Computed values

Crystal & Symmetry & Method & Calculated band gap [eV] & measured \\
\hline
RbTaB₂O₆ & R3̄ & DD-r2SCANH with spin-orbit coupling & 6.28 & - \\
AlZn₂PS₂ & Imm2 & hybrid DFT (HSE06) & 3.38 & - \\
LaCuO3 & Pnma & hybrid DFT (HSE06) & 1.12 & - \\
YCsBr₃ & P6₃/mmc & hybrid DFT (HSE06) & 0.00 & - \\
2H-SnS₂ & - & hybrid DFT (HSE06) & 2.32 & band gap 2.34 eV (indirect absorption edge at 5-300 K) \\
ThCeO₄ & R3̄m & hybrid DFT (HSE06) & 3.53 & - \\
CdI₂O₆ & P2₁ & G0W0 with spin-orbit coupling & 5.51 & - \\
ZnCu₃S₈ & R3̄ & DFT (r2SCAN) & 0.00 & - \\
AuRbP & C2/m & HSE06 with spin-orbit coupling & 0.88 & - \\
Sb₂Se₂ICl & Pmn2₁ & hybrid DFT (HSE06) & 1.95 & - \\
zinc-blende Ge₀.₅Si₀.₅ & - & hybrid DFT (HSE06) & 1.08 & Ge0.5Si0.5 (alloy, amorphous): optical gap 1.45 eV (film, hydrogenated a-Si,Ge:H, about 50 at.% Ge, glow discharge, Tauc plot) \\
AlCa₂SiI & R3m & r2SCAN+rVV10 & 0.00 & - \\